formula & symmetry & case & expt. & functional & result \\
\hline
elpasolite Cs2LiYCl6 & Fm-3m & - & - & LDA & inverse absorption coefficient α⁻¹ at 30.4 nm from time-dependent density functional theory 78.5 nm; inverse absorption coefficient α⁻¹ at 58.4 nm from time-dependent density functional theory 11.8 nm; TD-DFT reflectivity R at λ = 30.4 nm 0.51 %; TD-DFT reflectivity R at λ = 58.4 nm 11.4 %; ratio of the absorption depth at 30.4 nm to that at 58.4 nm 6.6 \\
SnMoO4 & I41/a & - & - & r2SCAN & crystal density 5.43 g/cm3; decomposition energy (negative if stable) 148 meV per atom; E$_{coh}$ per atom 5.22 eV per atom \\
Al5 H5 Li6 & #166 & wavelength: 633, thickness: 10 & - & r²SCAN+rVV10, for the best-conducting or the mean polarisation & E$_{pl}$ of the lowest plasmon mode (best-conducting or average polarization) 15.24 eV \\
Ba2 Ga2 Se1 & #166 & - & - & r²SCAN+rVV10 & volume per atom 31.3 Å3/atom \\
Zn$_2$P$_2$S$_6$ (zinc phosphorus trisulfide) & #12 & - & - & optB86b-vdW & E$_f$ -0.45 eV per atom \\
H3 Na1 Pt1 & #221 & - & - & r2SCAN & ω$_{log}$ (r2SCAN) 99.8 meV; λ⟨ω²⟩ (r2SCAN) 4697 meV² \\
Bi1 Ge1 Y1 & #63 & - & - & r²SCAN+rVV10 & E$_f$ -0.68 eV per atom \\
Ag1 F1 O2 Ti1 & #46 & - & - & HSE06 & calculated direct band gap 3.18 eV \\
WOsSi & Pnma & - & - & r2SCAN & crystal density 15.75 g/cm3; decomposition energy (negative if stable) 99 meV per atom; E$_{coh}$ per atom 7.08 eV per atom; DOS(E$_F$) 0.45 per eV per atom \\
As1 Ni1 Pd1 & #189 & - & As1 Ni1 Pd1 (majakite): density 10.42 g/cm³ (X-ray density) & r2SCAN & crystal density 9.64 g/cm3; decomposition energy (negative if stable) 27 meV per atom; E$_{coh}$ per atom 4.18 eV per atom; DOS(E$_F$) 0.62 per eV per atom \\
ZnIn2S4 & P3m1 & - & ZnIn2S4 (R3m): volume 22.90 Å³/atom (diffraction) & r²SCAN+rVV10 & volume per atom 22.7 Å3/atom \\
Ca1 In2 Te1 & #139 & - & - & PBEsol & E$_f$ -0.58 eV per atom \\
Ag2 H2 Li3 & #166 & - & - & r2SCAN & minimum plasma energy over polarizations 1.67 eV; flat-surface solar absorptance 34 %; middle principal plasma frequency normalised by the highest 1 \\
rutile iridium oxide & - & wavelength: 633, thickness: 200 & - & PBEsol & minimum plasma energy over polarizations 3.27 eV; R(633 nm) 20 %; −Re(ε)/Im(ε) at a wavelength of 633 nm 0.00; CIELAB L* 48; a* value 11; CIELAB b* -13 \\
Bi1 F4 La3 O4 & #215 & - & - & r2SCAN & E$_f$ -3.54 eV per atom \\
Cd2 Cl1 P3 & #15 & - & - & r²SCAN+rVV10 & total magnetic moment per atom 0.00 μB/atom \\